Q: What does optB88-vdW give for GaSbSe4 in P-42c?
A: The energy of formation is -0.18 eV per atom.

Q: What does r2SCAN+rVV10 give for WCr2 in Fd-3m?
A: The energy of formation is 0.27 eV per atom.

Task: estimate the WC result for Au2O3 (gold(III) oxide) in Fdd2.
Answer: energy of formation -0.09 eV per atom
Experiment gives it a formation enthalpy of -13 kJ/mol (by differential scanning calorimetry).

Q: What does MACE-MPA-0 (machine-learned potential) give for Sb3GaP4 in P3m1?
A: The energy of formation is 0.05 eV per atom.